At the WC level, K₂ClI [No. 166] shows a calculated band gap of 3.9 eV.
According to hybrid DFT (HSE06), wurtzite magnesia(10-10) (slab thickness = 14.3 Å) has a calculated band gap of 4.4 eV. In experiments on bulk MgO (rocksalt, Fm-3m), the band gap is 7.5 eV (approximate value).
According to DFT (r2SCAN), AlScGaIn₃N₆ [No. 8] has a calculated band gap of 1.4 eV.
At the HSE06@PBE level, MgZnO2 [Pmc21] shows a calculated band gap of 3.9 eV. As measured, Mg0.5Zn0.5O (alloy) has a band gap of 4.5 eV (film).
According to DFT-PBEsol, Cu₂BaS₂ [No. 139] has a calculated band gap of 0.3 eV. In the lab, Cu2BaS2 (α, Pnma) shows a band gap of 2.3 eV.
According to GW (G0W0@PBE), LiCuO2 [C2/m] has a calculated band gap of 1.7 eV.
At the hybrid DFT (HSE06) level, Hg4SeS3 [P-43m] shows a calculated band gap of 0.3 eV.
At the HSE06@PBE level, a two-dimensional structure of beta-indium monoselenide (1 ML) shows a calculated band gap of 2.3 eV. Experiment gives bulk InSe (P63/mmc) a band gap of 1.34 eV (single crystal, 17 K, optical absorption edge).